Computed values

Within PBE+U, NaCoGeO4 in P6222 is found to have a magnetic moment per atom of 0.19 μB/atom. NiPdPtMn in #47 (under +5.4% shear between [001] and [100]) was studied in DFT-LDA, where its magnetic moment per atom equals 1.05 μB/atom. NiCO3 in R-3c (+2% uniaxial strain along [11-20]) was studied in revTPSS, where its magnetic moment per atom equals 0.00 μB/atom. Within r2SCAN meta-GGA, CdVFeO4 in Pnma is found to have a magnetic moment per atom of 0.00 μB/atom. LiNiVO4 (lithium nickel vanadate) in #63 (under +3.6% shear between [010] and [100]) was studied in PBE+U, where its magnetic moment per atom equals 0.29 μB/atom. Within DFT (PBEsol), Mn3CuO4 in R-3m is found to have a magnetic moment per atom of 1.65 μB/atom. MnCu2F6 in P21/c was studied in PBE+U, where its magnetic moment per atom equals 0.33 μB/atom. CdHgPtGd in #216 was studied in DFT (PBE), where its magnetic moment per atom equals 1.79 μB/atom. Cs2TlFeF6 in Fm-3m was studied in DFT-LDA, where its magnetic moment per atom equals 0.50 μB/atom. Within DFT-LDA, CrS2 in P-3m1 (-1.2% uniaxial strain along [1-100]) is found to have a magnetic moment per atom of 0.68 μB/atom. manganese(II) aluminate spinel was studied in SCAN (remark: not the ground state), where its magnetic moment per atom equals 0.71 μB/atom. Within DFT (PBEsol), Pd6FeMn in #225 (+3% equibiaxial strain in (001), other strain components zero) is found to have a magnetic moment per atom of 1.13 μB/atom. CsCl-type ZrCu was studied in LDA (VWN), where its magnetic moment per atom equals 0.00 μB/atom. K2CaFeF7 in Imma was studied in PBE+U, where its magnetic moment per atom equals 0.46 μB/atom. Within DFT (PBE), AlFeSc in #38 is found to have a magnetic moment per atom of 0.47 μB/atom. Within optB88-vdW, ordered FeS0.25Te0.75 in #25 (biaxially strained by +1% in the (100) plane) (remark: doubtful) is found to have a magnetic moment per atom of 0.58 μB/atom. CoRu in #156 was studied in DFT (PBE), where its magnetic moment per atom equals 0.60 μB/atom. SrP2V2O8 in #148 was studied in r2SCAN meta-GGA, where its magnetic moment per atom equals 0.00 μB/atom. NbFePb2O6 in #25 (AFM, alternating (001) planes) was studied in HSEsol, where its magnetic moment per atom equals 0.00 μB/atom. Within DFT-LDA, body-centered cubic iridium (remark: doubtful) is found to have a magnetic moment per atom of 0.00 μB/atom. When unstrained Fe0.5Ni0.5 (alloy, Fm-3m) is measured, the saturation moment per atom is 1.65 μB (magnetisation). Within rSCAN, L10 NiFe (biaxially strained by +2% in the (001) plane) is found to have a magnetic moment per atom of 1.78 μB/atom. Ga3GdO6 in #146 was studied in r2SCAN meta-GGA, where its magnetic moment per atom equals 0.70 μB/atom. NbFeS4 in #187 was studied in rVV10, where its magnetic moment per atom equals 0.28 μB/atom. Pd2ZnMn in #47 was studied in DFT (PBEsol), where its magnetic moment per atom equals 1.09 μB/atom.